periclase (magnesium oxide), (110)-oriented surface, t_film = 17.9 Å | PBEsol | electron affinity 2.49 eV; vs measured: MgO (Fm-3m): electron affinity = 1.2 eV
Cs2BrI (P4/mmm), (110) surface, 6.2 Å film | r2SCAN | electron affinity 0.98 eV
MoTe2, neutral Te vacancy in a sheet, 36-atom cell | PBEsol | electron affinity 4.08 eV
cubic zirconium silicate (ZrSiO₄) (F4̄3m), (110)-oriented surface, t_film = 5.8 Å | PBEsol | electron affinity 4.16 eV
lautite (CuAsS), (100)-oriented surface, t_film = 11.2 Å | PBE+D3 | electron affinity 4.16 eV
orthorhombic YPb₂VO₆(010) surface (Amm2), t_film = 6.2 Å | PBEsol | electron affinity 2.82 eV
monoclinic Ga₃AlAs₃Sb(010) surface (Cm), t_film = 8.2 Å | PBEsol | electron affinity 4.12 eV
β-germanium nitride(0001) surface (P6₃/m), t_film = 7.8 Å | PBEsol | electron affinity 5.21 eV
trigonal Ge₂Sc₂Se₅ (P3̄m1), two-dimensional structure, 2-layer stack | LDA | electron affinity 5.22 eV
monoclinic PbSnO₂ (P2₁/m), two-dimensional structure, 2-layer stack | HSE06@PBE | electron affinity 2.74 eV
lithium thiogallate (LiGaS₂), (112̄0)-oriented film, around 8 Å in thickness, indices relative to the ordered structure's axes | r2SCAN+rVV10 | electron affinity 3.80 eV
trigonal HgZnS₂(112̄0) surface (P3m1), t_film = 3.9 Å | PBEsol | electron affinity 3.86 eV
tetragonal zirconia(100) surface, t_film = 3.6 Å | PBEsol | electron affinity 2.64 eV; vs measured: ZrO2 (phase not stated): electron affinity = 2.4 eV
pyrite-type zinc diselenide(110) surface (Pa3̄), t_film = 9.0 Å | PBE+D3(BJ) | electron affinity 4.36 eV
boron nitride (BN), two-dimensional structure | PBEsol | electron affinity 1.24 eV
tetragonal hafnium oxide(100) surface, t_film = 5.3 Å | vdW-DF-cx | electron affinity 1.91 eV; vs measured: HfO2 (phase not stated): electron affinity = 2.5 eV
Si (C2/m), (001) surface, 14.1 Å film, hydrogen-capped | PBEsol | electron affinity 4.08 eV
trigonal ScGaN₂(112̄0) surface (P3m1), t_film = 8.4 Å | HSE06 | electron affinity 2.09 eV
KI, (001) film, about 10 Å thick, with Rb for the outermost K | HSE06 | electron affinity 1.21 eV
monoclinic Nb₄As₃P(010) surface (Cm), t_film = 3.4 Å | r2SCAN | electron affinity 4.78 eV
1T-SnSe2 (P-3m1), sheet, 4 layers | PBE+D3(BJ) | electron affinity 5.27 eV; vs measured: SnSe2 (P-3m1): electron affinity = 5.18 eV (n-type)
alpha-SnSe (Pnma), sheet, 3 layers | rev-vdW-DF2 | electron affinity 3.80 eV; vs measured: SnSe (orthorhombic (GeS-type, Pnma)): electron affinity = 4.03 eV ((100) face, photoemission plus optical absorption)
cubic cadmium oxide (CdO) (F4̄3m), (110)-oriented surface, t_film = 14.2 Å | LDA | electron affinity 5.78 eV
rhombohedral Ga₅P₄As(112̄0) surface (R3m), t_film = 7.9 Å | r2SCAN | electron affinity 4.04 eV